DFT results

| formula | space group | case | theory | remark | result | lab value |
|---|---|---|---|---|---|---|
| Zr2CN | P3m1, #156 | - | PET-OMAD-S (machine-learned potential) | - | relative energy vs. P-3m1 ordering -22.96 meV/atom | - |
| TlGaPAs | P3m1 | +2% uniaxial strain along [0001] | MACE-MPA-0 (machine-learned potential) | - | average volume per atom 25.9 Å³ per atom | - |
| BaNiF4 | Cmc21 | - | PBEsol | doubtful | direction-averaged hole mass mh (harmonic mean) 9.331 m_e | - |
| NiAs-type manganese monoselenide | P6_3/mmc, #194 | - | r2SCAN | - | average volume per atom 19.7 Å³ per atom | MnSe (P63mc): volume = 24.70 Å³/atom (diffraction) |
| W3Cu | P2/m, #10 | - | PBE | - | formation enthalpy 0.30 eV per atom | - |
| BaPbN2C2S2Cl2 | Pm, #6 | -0.8% uniaxial strain along [010] | HSE06@PBE | - | calculated band gap Eg 3.81 eV | - |
| In3GaSe2S2 | P3m1 | -3.6% biaxial strain in the (0001) plane | PET-OMat-S+D3(BJ) (machine-learned potential) | - | energy relative to the unstrained structure 20.87 meV/atom; half-trace of the in-plane stress tensor (compression negative) -3.701 GPa | - |
| EuPdPtAs2 | P4/nmm, #129 | +3% biaxial strain in the (001) plane | SevenNet-0 (machine-learned potential) | - | average volume per atom 20.4 Å³ per atom | - |
| 1T-hafnium(IV) sulfide | P-3m1, #164 | +3% biaxial strain in the (0001) plane, other dimensions held | PBE+D3(BJ) | - | lowest optical phonon frequency at Γ (imaginary shown as negative) 146.7 cm-1 | - |
| KPb2Br5 | I4/mcm, #140 | - | PBEsol | - | direction-averaged hole mass mh (harmonic mean) 1.118 m_e; GH 10.60 GPa; Hill-averaged Young's modulus 26.78 GPa; elastic stiffness coefficient c11 39.66 GPa; elastic stiffness coefficient c12 18.98 GPa | - |
| tetragonal calcium dichloride | - | - | WC | - | direction-averaged hole mass mh (harmonic mean) 2.128 m_e | - |
| ZrTiSi4 | Pmmn | +3% biaxial strain in the (010) plane, other dimensions held | r2SCAN | - | mean distance to the closest neighbouring atom 2.565 Å; shortest Si–neighbor distance in the first coordination shell 2.396 Å; distance from Si to its farthest first-shell neighbor 2.887 Å | - |